At the HSE06 level, Cu4MnSi2S7 (space group C2) shows a calculated band gap of 2.56 eV. According to PBEsol, Ca2LaInS4 (space group Imma) (Imma order with 62% unlike pairs) has a calculated band gap of 0.00 eV. According to r2SCAN, AuCsBr₂ (space group P4/nmm) has a calculated band gap of 1.11 eV. At the HSE06 level, InTe-I ((100) biaxial strain, ε = -1.6%) shows a calculated band gap of 0.24 eV. Experiment gives unstrained InTe (I4/mcm) a band gap of 0.22 eV (polycrystal, optical absorption).